First-principles data

Crystal  Space group  System  Method  Result  experiment
Pd4GeSi3  Pm  Sb substituting for Si (site 2 of 3), under -3% of biaxial strain in the (010) plane (on the ordered crystal's own axes), 16.7% Sb  DFT (PBE)  lattice constant a 5.508 Å; lattice constant b 3.799 Å; lattice constant c 6.042 Å; mean distance from the doped site to its 8 nearest neighbours 2.749 Å; change in volume per atom 4.191 %  -
SnS₂  I4₁/amd  P incorporated on the S sublattice, 1 in 16  DFT (PBEsol)  lattice constant a 7.329 Å; lattice constant c 10.40 Å; mean distance from the doped site to its 3 nearest neighbours 2.587 Å; change in volume per atom 0.579 %  -
ordered Sn₀.₅Si₀.₅C  P3m1  -  DFT (PBEsol)  lattice constant a 3.326 Å; lattice constant c 16.38 Å  -
Fe₃Ge₂  P6̄m2  -  DFT (PBEsol)  lattice constant a 3.940 Å; lattice constant c 4.829 Å  -
orthorhombic OsB₂  Pmmn  C incorporated on the B sublattice, 1 in 16  DFT (PBE)  lattice constant a 2.881 Å; lattice constant b 4.682 Å; lattice constant c 4.108 Å; mean distance from the doped site to its 3 nearest neighbours 1.812 Å; change in volume per atom -0.375 %  -
defect chalcopyrite CdAl₂S₄  -  In incorporated on the Cd sublattice, 1 in 5  DFT (PBEsol)  lattice constant a 5.587 Å; lattice constant c 10.04 Å; mean distance from the doped site to its 4 nearest neighbours 2.654 Å; change in volume per atom 1.510 %  -
HfO₂  P4₂/nmc  under -2% of biaxial strain in the (001) plane  DFT (PBEsol)  lattice constant a 3.481 Å; lattice constant c 5.180 Å  -
ordered In₀.₅Ga₀.₅Se  P6̄m2  -  PBE+D3(BJ)  lattice constant a 3.898 Å; lattice constant c 16.27 Å  -
C11b NbSi₂  -  Re incorporated on the Nb sublattice, 1 in 9  DFT (PBEsol)  lattice constant a 3.247 Å; lattice constant c 8.111 Å; mean distance from the doped site to its 10 nearest neighbours 2.650 Å; change in volume per atom -1.492 %  -
FeS  -  2D sheet  DFT (PBE)  lattice constant a 3.590 Å; mean distance to the nearest neighbour 2.170 Å; height between the outermost atoms 2.437 Å; mean distance from S to its 4 nearest neighbours 2.170 Å  -
Li₂NbBiO₆  R3  -  DFT (PBE)  lattice constant a 5.404 Å; lattice constant c 14.60 Å  -
Mg₅Ge  R32  -  DFT (PBE)  lattice constant a 5.403 Å; lattice constant c 15.28 Å  -
Ca₃BN₃  P4/mmm  -  DFT (PBE)  lattice constant a 3.571 Å; lattice constant c 8.169 Å; density 2.759 g/cm³; mean distance to the nearest neighbour 1.910 Å; shortest distance between two atoms 1.354 Å  a = 3.549, c = 8.214 Å (diffraction)
h-WO₃  P6/mmm  Ta incorporated on the W sublattice, 16.7% Ta  DFT (PBE)  lattice constant a 7.503 Å; lattice constant c 3.859 Å; mean distance from the doped site to its 6 nearest neighbours 1.977 Å; change in volume per atom 1.542 %  -
H2CdO2  P-3m1  P substituting for O, under -1.6% of biaxial strain in the (0001) plane (on the ordered crystal's own axes), 1 in 12  PBE+D3(BJ)  lattice constant a 3.496 Å; lattice constant c 4.944 Å; mean distance from the doped site to its nearest neighbour 1.415 Å; change in volume per atom 6.424 %  -
Na6MgO4  P63mc  -  DFT (PBE)  lattice constant a 7.667 Å; lattice constant c 5.925 Å  -
BaEuTi2O6  P4/mmm  N substituting for O (site 1 of 2), 16.7% N  DFT (PBEsol)  lattice constant a 5.640 Å; lattice constant c 3.873 Å; mean distance from the doped site to its 2 nearest neighbours 1.933 Å; change in volume per atom 1.391 %  -
NbWS3Te  P3m1  Ta substituting for W, 1 in 4  PBE+D3(BJ)  lattice constant a 3.306 Å; lattice constant c 12.46 Å; mean distance from the doped site to its 6 nearest neighbours 2.468 Å; change in volume per atom 2.485 %  -
GeIBr  -  2D sheet  DFT (PBEsol)  lattice constant a 4.072 Å; mean distance to the nearest neighbour 2.854 Å; height between the outermost atoms 3.632 Å; mean distance from I to its 3 nearest neighbours 2.974 Å; mean distance from Br to its 3 nearest neighbours 2.803 Å  -
ordered In₀.₈₇₅Al₀.₁₂₅N  Pm  -  DFT (PBE)  lattice constant a 6.112 Å; lattice constant b 3.517 Å; lattice constant c 11.41 Å  -
Sb₆SSe₂Te₆  Cm  -  r²SCAN+D3(BJ)  lattice constant a 7.242 Å; lattice constant b 12.55 Å; lattice constant c 10.29 Å  -
CuCrS₂  R3m  Te incorporated on the S sublattice (4-fold site), 1 in 14  DFT (PBEsol)  lattice constant a 3.489 Å; lattice constant c 18.35 Å; mean distance from the doped site to its 4 nearest neighbours 2.523 Å; change in volume per atom 2.818 %  -
ordered Ge₀.₁Si₀.₉  Cm  B incorporated on the Si sublattice (site 6 of 9), 11.1% B  r2SCAN meta-GGA  lattice constant a 12.48 Å; lattice constant b 3.710 Å; lattice constant c 9.224 Å; mean distance from the doped site to its 4 nearest neighbours 2.073 Å; change in volume per atom -8.756 %  -
Ga2AlN3  P3m1  Zn substituting for Al (site 2 of 2), 16.7% Zn  DFT (PBEsol)  lattice constant a 3.164 Å; lattice constant c 15.44 Å; mean distance from the doped site to its 4 nearest neighbours 2.019 Å; change in volume per atom 0.775 %  -
ordered PbSe₀.₅Te₀.₅  R3̄m  -  DFT-LDA  lattice constant a 4.384 Å; lattice constant c 21.43 Å; density 8.671 g/cm³; mean distance to the nearest neighbour 3.065 Å; shortest distance between two atoms 3.031 Å  -
In₄P₂NSb  Pmm2  Sn incorporated on the In sublattice (next to 2 N), 6.25% Sn  DFT (PBE)  lattice constant a 4.165 Å; lattice constant b 4.198 Å; lattice constant c 11.75 Å; mean distance from the doped site to its 2 nearest neighbours 2.264 Å; change in volume per atom 0.251 %  -
Pt3PdGeSi3  Pm  Ga substituting for Si (next to 2 Ge, 1 Pd and 5 Pt), 8.33% Ga  DFT (PBEsol)  lattice constant a 5.628 Å; lattice constant b 3.579 Å; lattice constant c 6.025 Å; mean distance from the doped site to its 8 nearest neighbours 2.671 Å; change in volume per atom 0.280 %  -
ordered Sn₀.₅Ge₀.₅Se₂  P2/m  -  r²SCAN+D3(BJ)  lattice constant a 6.163 Å; lattice constant b 3.710 Å; lattice constant c 6.447 Å  -
Na4TlCl4Br  R-3m  -  DFT (PBEsol)  lattice constant a 4.071 Å; lattice constant c 51.20 Å; density 3.512 g/cm³; mean distance to the nearest neighbour 2.866 Å; shortest distance between two atoms 2.817 Å  -
HfNbAlC  P-3m1  -  r2SCAN meta-GGA  lattice constant a 3.183 Å; lattice constant c 14.12 Å  -
ordered In₀.₅Ga₀.₅N  Cm  P incorporated on the N sublattice (site 6 of 6), 1 in 18  r2SCAN meta-GGA  lattice constant a 12.47 Å; lattice constant b 3.401 Å; lattice constant c 8.105 Å; mean distance from the doped site to its 4 nearest neighbours 2.321 Å; change in volume per atom 3.345 %  -
Hf₂S  P6₃/mmc  -  DFT (PBEsol)  lattice constant a 3.345 Å; lattice constant c 11.67 Å; density 11.43 g/cm³; mean distance to the nearest neighbour 2.594 Å; shortest distance between two atoms 2.594 Å  a = 3.377, c = 11.851 Å (powder, X-ray diffraction), density 11 g/cm³ (x-ray)